hcp Sm: calculated and measured properties

Density
- calculated, GGA-PBEsol: 7.248 g/cm³
- calculated, r²SCAN: 7.18 g/cm³
- lab: 7.353 g/cm³ (β, hcp, 723 K, phase stabilized by impurities)
- lab: 7.352 g/cm³ (β, close-packed hexagonal, 723 K)

Volume
- calculated, r²SCAN: 34.8 Å³/atom
- calculated, PET-OMat-S (machine-learned potential): 34.27 Å³/atom
- calculated, GGA-PBEsol: 34.45 Å³/atom
- lab: 33.79 Å³/atom (diffraction)

Lattice constant c
- calculated, GGA-PBEsol: 5.919 Å
- lab: 5.845 Å (β, hcp, above 734 C)

Lattice constant a
- calculated, GGA-PBEsol: 3.666 Å
- lab: 3.663 Å (β (hcp), high-temperature phase, above 734 C)
- lab: 3.619 Å (β)
- lab: 3.644 Å (diffraction)